DFT results

Al₂NP (P3m1) by DFT (LDA) => cell parameter a 3.435 angstrom, unit cell dimension c 5.733 angstrom, ρ 2.804 g/cm³, mean nearest-neighbor separation 2.013 angstrom, shortest P–neighbor distance in the first coordination shell 2.233 angstrom, longest P bond length in the first coordination shell 2.343 angstrom
NbCrSi (P-62m), +0.8% uniaxial strain along [11-20] by DFT (PBEsol) => D(E) averaged from about 0.2 eV below to about 0.2 eV above E_F 0.527 states/eV per atom, E(ε) − E(0) 0.718 meV per atom, longitudinal stress in uniaxial tension (+) or compression (−) 2.241 GPa
A15 Mo3Ga (Pm-3n), -2% biaxial strain in the (001) plane by DFT (PBE) => atomic volume 15 Å³ per atom [measured: unstrained Mo3Ga (Pm-3n): volume 15.06 Å³/atom (40 K, diffraction)]
iron(II) fluoride (P4₂/mnm), -1% uniaxial strain along [110] by DFT (PBEsol) (remark: not the ground state) => atomic volume 12 Å³ per atom [measured: unstrained FeF2 (P42/mnm): volume 12.16 Å³/atom (diffraction)]
PdPtGe2 (P4mm), started as P4mm by DFT (PBEsol) => atomic volume 16 Å³ per atom
ordered Mg₀.₅Zn₀.₅O (P-4m2), +2.4% biaxial strain in the (100) plane by GW (G0W0@PBE) => computed E_g (direct) 3.316 eV [measured: Mg0.5Zn0.5O (alloy, P63mc): band gap 4.5 eV (film)]
ordered In₀.₄Al₀.₆Sb₀.₄As₀.₆ (R3m) by LAK => hole effective mass (harmonic mean over directions) 0.198 m_e
ordered In₀.₅Ga₀.₅Se, 2D slab, -0.75% biaxial strain in its plane by HSE06+D3(BJ) => computed energy gap 2.7 eV
B-tantala (C2/c), +1.5% biaxial strain in the (010) plane by DFT (r2SCAN) => longest O bond length in the first coordination shell 2.159 angstrom, lattice strain Δd/d_0 of the (010) planes -1.253 %
face-centered cubic platinum by DFT (PBE) (remark: doubtful) => D(E) averaged from about 0.4 eV below to about 0.4 eV above E_F 1.563 states/eV per atom
Ga₂AlAs₃ (P3m1) by GFN1-xTB (tight binding) (remark: without LO-TO splitting) => highest Γ-point phonon frequency 328 cm^-1
macedonite (PTO) by DFT (PBEsol) (remark: doubtful) => unit cell dimension c 4.189 angstrom [measured: a = 3.899, c = 4.153 Å (tetragonal perovskite)]
iron monoaluminide (Pm-3m), -0.8% biaxial strain in the (001) plane by DFT (PBE) (remark: without LO-TO splitting) => highest Γ-point phonon frequency 353 cm^-1
TiS2 (P63/mmc), at 4 GPa by DFT (PBE) => Fermi-level density of states 0.297 states/eV per atom
Ca2AlNbO6 (P4/mmm) by DFT (PBE) => bulk modulus B 171 GPa
ZrTi₂Ta₂N₅ (R3m) by DFT (r2SCAN) => atomic volume 10 Å³ per atom
Cu₂TiO₄ (Fd-3m), at 10 GPa by DFT (PBEsol) => net magnetization 0.3 μB per atom
ordered W₀.₂₅Mo₀.₇₅Te₂ (Imm2) by rev-vdW-DF2 => E_f -0.2 eV per atom
ScInO₃ (R-3) by DFT (PBEsol) => atomic volume 12 Å³ per atom
3C-SiC (F-43m), +3% uniaxial strain along [110] by DFT (PBE) (remark: without LO-TO splitting) => highest Γ-point phonon frequency 776 cm^-1 [measured: unstrained SiC (3C (zinc blende), F-43m): highest zone-centre phonon 797.5 cm⁻¹ (292 K, FTIR reflectance)]
Ni3Al4 (C2/m) by DFT (PBEsol) => atomic volume 14 Å³ per atom
Hf₄Zr₃C₃N₄ (I4mm), +1% uniaxial strain along [100] by DFT (PBE) => atomic volume 12 Å³ per atom
HfVSe₄, 2D slab, on the lattice of HfVS4 by PW91 => D(E) averaged from about 0.2 eV below to about 0.2 eV above E_F 0.472 states/eV per atom, DOS spin polarization near E_F 48.20 %, largest atomic spin magnetic moment 0.969 μB
Hf4ZnPbC2 (P-6m2) by MACE-MPA-0 (machine-learned potential) => E_f -0.7 eV per atom
AgAuCuSn (P3m1), -1% biaxial strain in the (0001) plane by DFT (r2SCAN) => atomic volume 19 Å³ per atom
BiNbC₂ (P3m1) by PBE+D3(BJ) => atomic volume 17 Å³ per atom
Cr2SeTe (Pmn21) by DFT (LDA) => D(E) averaged from about 0.2 eV below to about 0.2 eV above E_F 0.680 states/eV per atom, largest atomic spin magnetic moment 3.651 μB
lithium orthoantimonate (I4/mmm), +1.6% biaxial strain in the (001) plane by DFT (PBEsol) => cell parameter a 4.204 angstrom, unit cell dimension c 8.455 angstrom, ρ 4.592 g/cm³, mean nearest-neighbor separation 2.032 angstrom, shortest Sb–neighbor distance in the first coordination shell 1.908 angstrom, longest Sb bond length in the first coordination shell 2.102 angstrom
trigonal selenium, -1% biaxial strain in the (0001) plane by PBE+D3 => E(ε) − E(0) 0.367 meV per atom, average in-plane stress (tensile positive) -0.226 GPa
Zn4SeTe3 (R3m), -0.75% uniaxial strain along [0001] by Stillinger-Weber (force field) => atomic volume 27 Å³ per atom
t-tellurium, +1% uniaxial strain along [1-100] by PBE+D3(BJ) => mean transverse strain ε_trans -0.268 %
tetragonal BTO (P4mm), +1.2% biaxial strain in the (110) plane by GW (G0W0@PBEsol) => computed E_g (direct) 3.923 eV [measured: unstrained BaTiO3 (tetragonal, P4mm): smallest direct gap 3.05 eV (single crystal, 298 K, from k^2 extrapolation, optical absorption edge)]